First-principles data

orthorhombic zinc tin nitride (Pna21), (110) face by DFT-r2SCAN => workfunction 5.1 eV [experiment: ZnSnN2 (Pna21): work function = 4.04 eV (film, (001) face, UPS)]
NdSb2 (neodymium diantimonide) (Cmce), (112) face by r²SCAN+rVV10 => workfunction 4.2 eV
La5As4Br (I4/m), (100) face by r²SCAN+rVV10 => workfunction 2.9 eV
Mg3Ag2 intermetallic (I4/mmm), (110) face by DFT-r2SCAN => workfunction 4.1 eV
Tb2Co3Ge5 (Ibam), (010) surface by DFT-r2SCAN => workfunction 4.1 eV
Sn5Se7 (tin selenide) (C2/m), (101) face by DFT-r2SCAN => workfunction 5.0 eV
DyFe5B2 (dysprosium iron boride) (Immm), (100) face by DFT-r2SCAN => workfunction 3.8 eV
W2OsB2 (tungsten osmium boride) (Pnnm), (010) face by DFT-r2SCAN => workfunction 5.1 eV
SrIn2 intermetallic (P63/mmc), (10-12) face by r²SCAN+rVV10 => workfunction 3.2 eV
Ca4Ni2RuC5 (calcium nickel ruthenium carbide) (C2), (001) face, spin-restricted by DFT-r2SCAN => workfunction 2.2 eV
Ca2Zn7Ga (P-4m2), (111) surface by DFT-r2SCAN => workfunction 3.8 eV
TiVCu intermetallic (P4/nmm), (110) face by DFT-r2SCAN => workfunction 4.2 eV
Li3Mg8Ag intermetallic (C2/m), (44-1) face by DFT-r2SCAN => workfunction 3.3 eV
TiPtSi (Pnma), (100) surface by DFT-r2SCAN => workfunction 3.1 eV
Fe3Al (triiron aluminide) (Fm-3m), (210) face by DFT-r2SCAN => workfunction 4.3 eV
Ti3V2Si3 (titanium vanadium silicide) (P63/mcm), (10-12) face by DFT-r2SCAN => workfunction 4.2 eV